Pb2TeS [R-3m, No. 166] (-1% uniaxial strain along [11-20]) was studied in PBE, where its calculated smallest valence-to-conduction band gap at the same k-point equals 0.558 eV.

Within MACE-MPA-0 (machine-learned potential), Ni2Ge [P63/mmc, No. 194] (at 6 GPa) is found to have a volume of 11.5 Å^3/atom.

Within LAK, V2AlC MAX phase [P63/mmc, No. 194] (+1.2% uniaxial strain along [11-20]) is found to have a DOS within ~0.2 eV of EF of 0.533 states/eV per atom.

Within PET-OMAD-S (machine-learned potential), BeTe [F-43m] is found to have a bulk modulus K of 58 GPa. In the lab, it shows a bulk modulus of 66.8 GPa (zinc blende (B3), powder, 300 K).

CoF2 [P42/mnm] (-1.6% biaxial strain in the (001) plane) was studied in PBEsol, where its highest spin moment of any atom equals 2.517 μ_B, its strain energy per atom equals 2.824 meV/atom and its mean in-plane stress σ∥ (positive = tensile) equals -2.529 GPa. Experiment gives unstrained CoF2 (rutile, P42/mnm) an ordered moment of 2.57 μB (powder, for Co, neutron diffraction).

D022 TaAl3 (at 8 GPa) was studied in PBEsol, where its c-axis resistivity scaling figure of merit (ρ0λ) equals 42.81 10⁻¹⁶ Ω m².

Within SevenNet-l3i5 (machine-learned potential), Sc2CO [P-6m2] is found to have a formation enthalpy of -1.80 eV per atom.

Au2CuClBr2 [P3m1, No. 156] was studied in r²SCAN+D3(BJ) (remark: doubtful), where its DOS within ~0.2 eV of EF equals 0.186 states/eV per atom.

HfTiO4 [Cm, No. 8] was studied in PBE, where its volume equals 13.7 Å^3/atom.

Within GLLB-SC, a 2D sheet of Zr2S3Se (-0.8% biaxial strain in its plane) (remark: doubtful) is found to have a me* of 1.44 m0.

Within r²SCAN+D3(BJ), CuI [P3m1, No. 156] is found to have a harmonic average of the effective mass of holes over crystal directions of 0.723 m0. Measurements on CuI (F-43m) find a hole mass of 1.4 m_e (from emission band temperature shift, exciton-electron collision emission).

A 2D sheet of WMoS4 was studied in PBE, where its wavenumber of the lowest-lying optical phonon at the Brillouin zone centre (negative if imaginary) equals 143.2 cm⁻¹.

KCdSb [P4/nmm, No. 129] (-0.75% uniaxial strain along [110]) was studied in r²SCAN, where its volume equals 32.1 Å^3/atom.

YMn4Pd3O12 [Im-3] was studied in r²SCAN, where its highest spin moment of any atom equals 3.400 μ_B.

Within PBE, Ga2AlP3 [Imm2, No. 44] (+4.5% shear strain between [001] and [100]) is found to have a static dielectric constant of 12.1.

Within PBE+D3(BJ), InGaTe2 [P-6m2, No. 187] is found to have a wavenumber of the lowest-lying optical phonon at the Brillouin zone centre (negative if imaginary) of 22.32 cm⁻¹.